Calculated properties

InAgKCsCl6 [#119] by PET-OMat-S (machine-learned potential) → mean atomic volume 30 Å³ per atom
CdPt2Se3 [#164] by DFT (LDA) → DOS within ~0.4 eV of EF 0.158 states/eV per atom
Cu3Au-type Ir3V by MACE-MPA-0 (machine-learned potential) → heat of formation -0.5 eV atom⁻¹
MoSTe [R3m], -1.5% biaxial strain in the (0001) plane by GW (G0W0@PBE) → calculated smallest direct gap 1.500 eV
TiCoPtAl [P4mm] by DFT-PBEsol → DOS within ~0.2 eV of EF 0.871 states/eV per atom, mean magnitude of the group velocity on the Fermi surface 2.797 10⁵ m/s, polarization-averaged intraband plasma energy 4.047 eV, in-plane Drude plasma frequency 4.636 eV, direction-averaged resistivity scaling figure of merit (ρ0λ) 10.35 10⁻¹⁶ Ω m², product of resistivity and electron mean free path in the ab plane 7.726 10⁻¹⁶ Ω m²
Pt [Fm-3m] by MACE-MPA-0 (machine-learned potential) → longitudinal sound speed in the polycrystalline material 3.914 km s⁻¹, shear sound speed (polycrystalline) 1.544 km s⁻¹, elastic-constant Debye temperature TD 207.9 K; vs experimental value: longitudinal speed of sound 3.96 km/s (298 K), transverse speed of sound 1690 m/s (fcc), Debye temperature 240 K (compiled low-temperature limit)
Al5Co3 [#6], ε_biax = +2% in the (001) plane, all other strains zero by DFT-PBEsol → DOS within ~0.2 eV of EF 0.685 states/eV per atom, average in-plane stress (σxx + σyy)/2 (tensile > 0) 6.553 GPa
PbCs2Se3 [#12], at 1.5 GPa by GLLB-SC → hole conductivity effective mass (directional harmonic mean) 0.757 m_e
α-WO3 [#129] by WC → wavenumber of the lowest-lying optical phonon at the Brillouin zone centre (negative if imaginary) -151.7 1/cm
GaLuO3 [#194] by RPBE (remark: doubtful: it includes the strain energy of another functional's geometry) → heat of formation -2.4 eV atom⁻¹
SiO2 [#181], ε_biax = +4.5% in the (0001) plane, all other strains zero by DFT-PBE → average electron effective mass 0.49 m_e; vs experimental value: SiO2 (amorphous): electron mass 0.5 m_e (film, tunnelling effective mass, thermally grown thin oxide, Fowler-Nordheim tunnelling)
NbAlO4 [#115] by r2SCAN0 → calculated band gap 4.8 eV
AlInN2 [#6] by DFT-PBEsol → mean atomic volume 10 Å³ per atom
Au6Cr2O8BrCl [P4mm] by revTPSS (remark: doubtful: it includes the strain energy of another functional's geometry) → heat of formation -0.3 eV atom⁻¹
alpha-Si3N4, ε_biax = +1.6% in the (10-10) plane by GFN1-xTB (tight binding) → average electron effective mass 0.94 m_e; vs experimental value: Si3N4 (amorphous): electron mass 0.5 m_e (film, approximate value)
ZrSc2As2Se2 [#47], ε_biax = +2% in the (001) plane by DFT (LDA) → DOS within ~0.2 eV of EF 0.387 states/eV per atom, E(ε) − E(0) 12.16 meV atom⁻¹, average in-plane stress (σxx + σyy)/2 (tensile > 0) 4.494 GPa
HfSr4O6 [#167] by PBE0@PBE → calculated band gap 6.1 eV
ZnCdSeTe [#25], ε_biax = -1.6% in the (100) plane by DFT-PBE → wavenumber of the lowest-lying optical phonon at the Brillouin zone centre (negative if imaginary) 44.83 1/cm
CrRb7As4 [#31] by DFT-PBE → largest single-site spin moment (m_max) 1.490 μ_B
SnPbO2S [#123] by PW91 (remark: doubtful) → DOS within ~0.2 eV of EF 0.080 states/eV per atom
CrNbSe2 [#187], ε_biax = +1% in the (10-10) plane by RPBE (remark: not the ground state) → magnetic moment 1.1 μ_B/atom
InScO3 [#161], ε_biax = -2% in the (0001) plane by DFT-PBEsol → strain along the (0001) plane normal 2.127 %
MoWSe4 [#187], ε_biax = +2.4% in the (0001) plane by PBE+D3(BJ) (remark: without LO-TO splitting) → top zone-centre optical mode 341 1/cm
WMoTe4 [Pmmn], +1.5% uniaxial strain along [001], other dimensions held by rVV10 (remark: without LO-TO splitting) → top zone-centre optical mode 263 1/cm
Cd2SSe [#160], ε_biax = +0.5% in the (0001) plane by DFT-PBE → mean atomic volume 28 Å³ per atom
Al4N3F3 [C2], +2% biaxial strain in the (001) plane by DFT-PBEsol → calculated band gap 2.6 eV
Hf3SiO8 [#71], Imm2 ordering by DFT-PBE (remark: doubtful: it includes the strain energy of another functional's geometry) → relative energy E_rel (reference: Immm ordering) 0.006 meV atom⁻¹
PbZrO3 [P4mm] by rev-vdW-DF2 → calculated smallest direct gap 2.626 eV
NbAs [I41md] by DFT (LDA) → Voigt–Reuss–Hill shear modulus 98.01 GPa, E_VRH 250.0 GPa, single-crystal elastic constant C11 305.3 GPa, single-crystal elastic constant C12 162.1 GPa, single-crystal elastic constant C13 126.4 GPa, single-crystal elastic constant C33 248.2 GPa
6H-SiC, P63mc before relaxation by PET-MAD-S 1.6+D3(BJ) (machine-learned potential) → ΔE (vs. P3m1 phase) -1.33 meV atom⁻¹
Rh2Ag3LiO6 [#12], [001] axis strained by +4.5%, remaining dimensions unchanged by DFT-PBE → DOS within ~0.4 eV of EF 0.466 states/eV per atom, spin polarization P close to the Fermi level -41.57 %, largest single-site spin moment (m_max) 0.565 μ_B, σ (uniaxial, tension positive) 10.29 GPa
Al2InN3 [#36] by DFT-r2SCAN → mean atomic volume 12 Å³ per atom